First-principles data

formula	symmetry	system	expt.	theory	remark	result
Ti2PtPdGa2	P-6m2	-	-	DFT-PBEsol	-	formation energy from the elements -0.78 eV atom⁻¹
(11$\bar{2}$0)-oriented WMo$_{2}$CrN$_{4}$ surface	P$\bar{6}$m2	t$_{film}$ = 5.6 Å	-	DFT-PBEsol	doubtful	electronic DOS in a window of about ±0.2 eV centered on the Fermi energy 0.636 states/eV per atom
HgZn$_{2}$SSe$_{2}$	Cm	-	-	hybrid DFT (HSE06)	-	unit-cell edge length a 13.51 angstrom; b lattice parameter 4.051 angstrom; unit cell dimension c 5.781 angstrom
Au5Al	P-62m	(10-10) surface, 4.3 Å film	-	HSE12s	doubtful: the k-mesh, or the interpolation on it, may be too coarse	vacuum work function 4.85 eV
YSeF	P63/mmc	(10-10) surface, 7.0 Å film	-	vdW-DF-cx	-	electron affinity (EA) 3.95 eV
Zr$_{2}$PdGe$_{2}$	C2/m	neutral missing Ge atom (V$_{\mathrm{Ge}}$) (next to 1 Ge, 3 Pd and 5 Zr), 30-atom supercell, referenced to the pure elements	-	PET-MAD-S 1.6 (machine-learned potential)	-	formation enthalpy 1.81 eV
Ga$_{8}$Sn	I4/mmm	-	-	HLE17	-	computed bandgap energy 0.00 eV
SrAuAs	P$\bar{6}$m2	neutral interstitial O (O$_{\mathrm{i}}$), 36-atom supercell, referenced to the pure elements	-	DFT (r2SCAN)	-	formation enthalpy -2.36 eV
V$_{3}$Te$_{2}$	I4/mmm	-	-	r2SCAN+D3(BJ)	-	unit-cell edge length a 3.270 angstrom; unit cell dimension c 17.68 angstrom
PdCuGa	I4mm	-	-	DFT-PBEsol	-	C$_{44}$ 73.30 GPa
BaMoWO$_{6}$	P312	-	-	HSEsol	-	highest spin moment of any atom 1.608 μ_B
(11$\bar{2}$0)-oriented Y$_{2}$ScAlO$_{6}$ surface	R$\bar{3}$	t$_{film}$ = 10.9 Å	-	DFT (r2SCAN)	-	VBM depth below vacuum 6.22 eV
SnGeBi$_{4}$Te$_{8}$	P2/m	two-dimensional structure, number of layers: 2	-	DFT (r2SCAN)	-	harmonic mean of the directional hole effective masses 0.970 m0
ScAuAg	P4/nmm	-	-	PET-OMat-S (machine-learned potential)	-	bulk modulus B$_{0}$ 97 GPa
α-MoB2	P6/mmm	-	-	WC	-	electronic DOS in a window of about ±0.4 eV centered on the Fermi energy 0.500 states/eV per atom
Sc4Ir2Rh	R-3m	(10-11) surface, 7.6 Å film	-	DFT (r2SCAN)	-	vacuum work function 2.97 eV
Sc$_{6}$O$_{5}$	C2/m	-	-	DFT (LDA)	-	electronic DOS in a window of about ±0.4 eV centered on the Fermi energy 0.486 states/eV per atom
Mg5Zr4	I4/mmm	(101) surface, 7.6 Å film	-	r2SCAN+SOC	-	vacuum work function 3.65 eV
CaThI$_{6}$	C2/m	two-dimensional structure, number of layers: 2	-	r2SCAN+D3(BJ)	-	electron affinity (EA) 3.53 eV
SnSO$_{5}$	C2/c	-	-	MACE-MPA-0 (machine-learned potential)	-	modulus of rigidity (Hill average) 32.25 GPa; modulus of elasticity (Hill average) 81.87 GPa; VRH Poisson's ratio 0.269; longitudinal sound speed in the polycrystalline material 5.094 km s⁻¹; transverse sound velocity v$_{t}$ of the polycrystalline aggregate 2.862 km s⁻¹; Debye temperature Θ$_{D}$ from the average sound velocity 394.3 K
(100)-oriented Ba$_{4}$Sr$_{2}$Ca$_{3}$ surface	C2/m	t$_{film}$ = 9.4 Å	-	optB88-vdW	-	vacuum work function 2.39 eV
Pt3In2Sb	Cmcm	(010) surface, 3.5 Å film	-	DFT (r2SCAN)	-	E$_{surf}$ 0.82 J m⁻²
MnFeGe	Pmmn	Al at the Fe position (Al$_{\mathrm{Fe}}$), 1 out of 8	-	DFT-PBEsol	-	energy of substitution 0.24 eV
(010)-oriented MoRu$_{3}$Ni$_{2}$ surface	Amm2	t$_{film}$ = 8.0 Å	-	DFT (r2SCAN)	-	electronic DOS in a window of about ±0.2 eV centered on the Fermi energy 1.200 states/eV per atom
In$_{3}$Ga$_{3}$SSe$_{5}$	Cm	two-dimensional structure, thickness 1 layer	-	r2SCAN+D3(BJ)	-	cleavage energy 0.26 J m⁻²
Ga$_{6}$P$_{3}$AsSb$_{2}$	P3m1	neutral missing Sb atom (V$_{\mathrm{Sb}}$) (site 2 of 2), 36-atom supercell, referenced to the pure elements	-	PET-OMat-S (machine-learned potential)	-	formation enthalpy 1.53 eV
(010)-oriented beta-SrHN surface	-	t$_{film}$ = 9.7 Å	-	HSEsol	-	electron affinity (EA) 1.37 eV
BaSnF₆	Fm3̄m	(001) facet, 13.6 Å thick film	-	TASK	-	electron affinity (EA) 1.46 eV
Ba$_{2}$In$_{5}$Al$_{2}$Ga	P$\bar{4}$m2	-	-	DFT-PBEsol	-	average volume per atom 26.5 Å3/atom
(001)-oriented Mg$_{8}$Bi surface	I4/mmm	t$_{film}$ = 8.9 Å	-	hybrid DFT (HSE06)	-	computed bandgap energy 0.00 eV
KPb2C2O6F	P63/mmc	-	band gap 3.9 eV (UV-vis absorption edge)	HSE06+D3	-	computed bandgap energy 4.46 eV
Rb$_{4}$SbAsSn$_{2}$H$_{2}$	Pm	-	-	hybrid DFT (HSE06)	-	density ρ 3.818 g/cm3; avg. NN distance r$_{NN}$ 2.458 angstrom; unit-cell edge length a 7.109 angstrom; b lattice parameter 4.319 angstrom; unit cell dimension c 11.29 angstrom; interaxial angle β in the conventional cell 102.4 deg